DFT results

Q: What does r2SCAN give for Re3PS3 (R-3)?
A: The volume is 19.0 Å³ per atom.

Q: What does r2SCAN give for Co1 Pd3 (P63/mmc, no. 194)?
A: The volume is 14.2 Å³ per atom.

Task: estimate the r2SCAN result for Zr3Cu4Cd (P4/mmm).
Answer: volume 16.8 Å³ per atom

Q: What does r2SCAN give for Ca1 Ge1 Li2 O4 (Pmn21, no. 31)?
A: The volume is 11.3 Å³ per atom.
When Ca1 Ge1 Li2 O4 (I-42m) is measured, the volume is 10.89 Å³/atom (diffraction).

Q: What does r2SCAN give for B1 C1 Cr2 (Cmcm, no. 63)?
A: The volume is 8.6 Å³ per atom.

Task: estimate the r2SCAN result for Ir1 Li3 O4 (C2/m, no. 12).
Answer: volume 9.0 Å³ per atom

Q: What does PBE give for Al1 Cs1 F4 (I41/a, no. 88)?
A: The volume is 21.3 Å³ per atom.
Experimentally, Al1 Cs1 F4 (P-62m) has a volume of 16.12 Å³/atom (diffraction).

Q: What does r²SCAN+rVV10 give for Ba1 Mn1 N1 O1 (P31, no. 144)?
A: The volume is 16.9 Å³ per atom.

Task: estimate the r²SCAN+U result for Cs2 F6 W1 (P-3m1, no. 164).
Answer: volume 19.1 Å³ per atom

Q: What does r²SCANh give for Mg1 O1 S1 Zn1 (P63mc, no. 186)?
A: The volume is 14.7 Å³ per atom.

Task: estimate the PBE result for Mn2GaC MAX phase (P63/mmc).
Answer: volume 11.1 Å³ per atom

Task: estimate the r²SCAN+rVV10 result for Mg1 P2 Pd4 (Cmmm, no. 65).
Answer: volume 15.3 Å³ per atom